First-principles data

r²SCAN run on wurtzite CdSe, +2% uniaxial strain along [1-100] finished: E(ε) − E(0) = 1.400 meV atom⁻¹, uniaxial stress (tension positive) = 0.870 GPa
BEEF-vdW run on BaAlNiGe₂ (space group F222) finished: density of states within about 0.4 eV of the Fermi energy = 0.420 states/eV per atom, energy relative to the composition-weighted average of BaAl₂Ge₂ and BaNi₂Ge₂ in their I4/mmm forms = 24.54 meV atom⁻¹
r2SCAN+D4 run on Ca3BPO3 (space group P63/mmc) finished: ε(0) = 13.1
r²SCAN run on Al3InP2As2 (space group Pmm2) finished: K_0 = 78 GPa
MS1 run on ordered Sn₀.₃Si₀.₇ (space group I4̄m2), -1% biaxial strain in the (001) plane finished: density of states within about 0.2 eV of the Fermi energy = 0.094 states/eV per atom, E(ε) − E(0) = 2.423 meV atom⁻¹, mean in-plane stress (negative in compression) = -1.526 GPa
WC run on Ca₂Ir₂GaSi (space group P4mm) finished: formation energy per atom = -0.71 eV per atom
r2SCAN+D3(BJ) run on fcc Cu, +2% uniaxial strain along [110], other dimensions held finished: density of states within about 0.2 eV of the Fermi energy = 0.285 states/eV per atom, ⟨v_F⟩ = 11.41 10⁵ m/s, unscreened plasma energy averaged over polarisation directions = 9.255 eV, orientationally averaged ρλ figure of merit = 6.585 10⁻¹⁶ Ω m², E(ε) − E(0) = 3.699 meV atom⁻¹, uniaxial stress (tension positive) = 5.191 GPa [measured: unstrained Cu (Fm-3m): plasma energy = 9.3 eV (bulk, Drude parameter)]
r²SCAN run on ordered Ca₂Pd₂Zn₀.₅Hg₀.₅ (space group C2/m) finished: unit-cell parameter a = 7.259 Å, length of lattice vector b = 8.636 Å, lattice parameter c = 7.236 Å, calculated density = 6.470 g cm⁻³, mean nearest-neighbour (NN) spacing = 2.758 Å, interaxial angle β in the conventional cell = 105.4 deg
PET-OMat-S (machine-learned potential) run on W2SiGe (space group Cmmm) finished: isotropic shear modulus μ (Hill approximation) = 50.43 GPa, E_VRH = 139.4 GPa, ν_H = 0.382, longitudinal acoustic velocity (polycrystalline average) = 4.552 km/s, transverse acoustic velocity v_T in polycrystalline form = 1.989 km/s, Debye temperature Θ_D from the average sound velocity = 269.6 K
LDA run on RuGa2 (space group Fddd), at 6 GPa finished: calculated band gap = 0.18 eV [measured: RuGa2 (Fddd) at ambient pressure: band gap = 0.42 eV (thermal gap)]
MACE-MPA-0 (machine-learned potential) run on Cd₂Be₅Te₇ (space group R3m) (remark: without LO-TO splitting) finished: highest Γ-point phonon frequency = 500 1/cm
HSE06 run on rock-salt PbSe, -2.4% uniaxial strain along [111] finished: cell volume per atom = 29.1 Å^3/atom [measured: unstrained PbSe (Fm-3m): volume = 28.71 Å³/atom (diffraction)]